sodium monosulfide (Na<sub>2</sub>S) (P-62m) by PBE => average volume per atom 21.6 Å^3/atom [measured: Na2S (Fm-3m): volume = 23.39 Å³/atom (diffraction)]
LiS<sub>2</sub>Sb (C2/m) by r²SCAN+rVV10 => ΔH<sub>f</sub> -0.78 eV atom⁻¹
GeLaRuSi<sub>2</sub> (I4mm) by PBEsol, quasi-harmonic to first order => mean linear thermal expansivity at 300 K calculated with the PBEsol functional 8.9 ppm/K, DFT-PBEsol average linear TEC in the range 300–1000 K 9.6 ppm/K, mode-averaged Grüneisen parameter at 300 K calculated with the PBEsol functional 1.52, PBEsol temperature derivative of pressure at constant volume at 300 K 3.17 MPa/K
dimagnesium plumbide (Mg<sub>2</sub>Pb) (Pnma) by r2SCAN => average volume per atom 24.7 Å^3/atom [measured: Mg2Pb (Fm-3m): volume = 26.62 Å³/atom (diffraction)]
germanous chloride (GeCl<sub>2</sub>) (Pnma) by r2SCAN => m<sub>e</sub>* 0.79 m₀
GeI<sub>3</sub>Tl (R3m) by optB86b-vdW => computed bandgap 0.73 eV
BIrSr (P-6m2) by r²SCAN, from the optical spectrum => Drude plasma energy ħω_p 3.32 eV
MgNaSb (P4/nmm) by r²SCAN+rVV10 => average volume per atom 27.1 Å^3/atom [measured: volume = 27.57 Å³/atom (diffraction)]